{"formula": "cubic double perovskite lead magnesium tungstate", "xc": "r2SCAN meta-GGA", "average volume per atom [A^3/atom]": 12.7, "experiment": "Pb2MgWO6 (Pnma): volume = 12.88 Å³/atom (diffraction)"}
{"formula": "cubic sodium sulphide", "case": "(001) biaxial strain, ε_∥ = +2%, ε_⊥ = 0", "xc": "DFT-LDA", "calculated bandgap [eV]": 2.16}
{"formula": "LaCd2Ge2", "sg": "P-3m1", "xc": "r2SCAN meta-GGA", "bulk modulus B [GPa]": 63}
{"formula": "ordered Cd0.75Hg0.25Se", "sg": "P-43m", "xc": "DFT-LDA", "bulk modulus B [GPa]": 58}
{"formula": "ordered Hf0.25Ti0.75C", "sg": "Pm-3m", "xc": "optB88-vdW", "average DOS within approximately ±0.4 eV of the Fermi level [states/eV per atom]": 0.157}
{"formula": "RbO3Cl", "sg": "R3m", "xc": "SevenNet-0 (machine-learned potential)", "c44 [GPa]": 7.30, "ν_H": 0.295, "speed of sound (longitudinal, polycrystalline) [km/s]": 2.992, "isotropic aggregate V_S [km/s]": 1.613, "Debye temperature from elastic wave velocities [K]": 199.1}
{"formula": "silicon carbide (SiC)", "sg": "P-6m2", "xc": "PET-OMat-S (machine-learned potential)", "energy relative to zinc blende [meV atom⁻¹]": 1321}
{"formula": "BeZnS2", "sg": "P3m1", "case": "(0001)-plane biaxial strain: +1.5%", "xc": "DFT (PBEsol)", "lattice parameter a [Å]": 3.648, "cell length c [Å]": 5.912, "ρ [g/cm³]": 3.376, "average nearest-neighbour interatomic distance [Å]": 2.166, "minimum first-shell coordination distance d_min of Zn [Å]": 2.284, "first-shell Zn bond distance (max.) [Å]": 2.307}
{"formula": "rock-salt KBr", "sg": "Fm-3m", "xc": "DFT (PBE)", "average volume per atom [A^3/atom]": 37.8, "experiment": "volume = 35.69 Å³/atom (diffraction)"}
{"formula": "γ-TiAl", "sg": "P4/mmm", "xc": "r2SCAN meta-GGA", "remark": "without LO-TO splitting", "maximum zone-center phonon frequency (no LO-TO splitting) [cm^-1]": 310}
{"formula": "Rb4ICl3", "sg": "Pm-3m", "xc": "DFT (PBE)", "average volume per atom [A^3/atom]": 42.0}
{"formula": "SrCaZnN2", "sg": "Cmcm", "xc": "DFT (PBEsol)", "arithmetic mean of the Voigt and Reuss shear moduli [GPa]": 40.53, "Young's modulus E in the Hill approximation [GPa]": 103.7, "frequency of the highest optical mode at Γ in the computed cell [cm^-1]": 674.1, "ΔH_mix relative to Ca2ZnN2 (I4/mmm) and Sr2ZnN2 (I4/mmm) [meV atom⁻¹]": 24.14, "ν_H": 0.279, "speed of sound (longitudinal, polycrystalline) [km/s]": 5.571}
{"formula": "PtAg", "sg": "R-3m", "case": "fixed PtCu cell", "xc": "MACE-MPA-0 (machine-learned potential)", "remark": "without LO-TO splitting", "maximum zone-center phonon frequency (no LO-TO splitting) [cm^-1]": 299}
{"formula": "Al2GaP2As", "sg": "I-4m2", "xc": "DFT (PBEsol)", "calculated minimum direct band gap [eV]": 1.615}
{"formula": "LaAg3B2", "sg": "P6/mmm", "xc": "r2SCAN meta-GGA", "average volume per atom [A^3/atom]": 16.0}
{"formula": "bcc niobium metal", "case": "uniaxial strain ε = -2% along [110]", "xc": "PET-OMAD-S (machine-learned potential)", "strain energy [meV atom⁻¹]": 1.207, "axial stress under uniaxial loading (tensile positive) [GPa]": -1.107}